DFT results

r2SCAN gives S2 Sn1 in Fd-3m, No. 227 a high-frequency dielectric constant ε_∞ (r2SCAN) of 6.36. In the lab, S2 Sn1 (P-3m1) shows an electronic permittivity of 7.6 (in the basal plane).

HSEsol predicts that La2 N6 Sr1 Ta2 in I4/mmm, No. 139 has a V/N of 15.0 Å^3/atom.

r2SCAN predicts that the (001) Ba2 O5 V2 surface in P4/mmm, No. 123 has a surface energy σ of 0.77 J/m^2.

r2SCAN predicts that the (21-31) surface of SrPt5 in P6/mmm has a surface energy σ of 1.65 J/m^2.

r2SCAN gives Li1 Pd3 in Pm-3m, No. 221 a shear modulus G of 42 GPa and a modulus of elasticity of 114 GPa.

DD-RSH-CAM gives B1 Be1 Li1 O3 in P-1, No. 2 a calculated electronic band gap of 10.79 eV.

r2SCAN predicts that V6MnSi in Pm-3 has a formation enthalpy of -0.29 eV atom⁻¹.

r2SCAN+rVV10 gives the (10-1) Ir1 Ni1 Sb6 surface in C2/m, No. 12 (no spin) a surface energy σ of 0.86 J/m^2.